Simulation summary

| formula | symmetry | case | theory | result | observed |
|---|---|---|---|---|---|
| CaMgYTaO6 | F-43m | - | r2SCAN meta-GGA | calculated minimum direct energy gap 3.707 eV | - |
| ZnV2O6 | C2 | -3% uniaxial strain along [100], other dimensions held | HSE06 hybrid DFT | calculated minimum direct energy gap 4.193 eV | unstrained ZnV2O6 (C2/m): smallest direct gap 2.6 eV (powder, diffuse reflectance) |
| monoclinic NaHg<sub>2</sub>GaSe<sub>3</sub>S | #8 | - | DFT (PBEsol) | calculated minimum direct energy gap 0.358 eV | - |
| triclinic C<sub>2</sub>H<sub>8</sub>ClNOSi | #2 | - | HSE06+D3(BJ) | calculated minimum direct energy gap 6.760 eV | - |
| rhombohedral Lu<sub>2</sub>S<sub>3</sub> (lutetium sulfide) | #166 | ε<sub>biax</sub> = +2% in the (0001) plane | rev-vdW-DF2 | calculated minimum direct energy gap 2.455 eV | - |
| monoclinic ordered Ga<sub>0.375</sub>Al<sub>0.625</sub>N | #6 | ordering with Pm symmetry, 50% of pairs unlike | PBE0@PBE | calculated minimum direct energy gap 5.284 eV | - |
| GeS2 | P42/nmc | at 2 GPa | HSE06+D3 | calculated minimum direct energy gap 2.616 eV; directional harmonic mean hole mass ⟨1/m<sub>h</sub>*⟩⁻¹ 1.101 mₑ | - |
| cubic aluminum nitride | #216 | shear strain of +3% between the [110] and [001] directions | r2SCAN+D3(BJ) | calculated minimum direct energy gap 4.821 eV | AlN (F-43m): smallest direct gap 5.93 eV (film, spectroscopic ellipsometry) |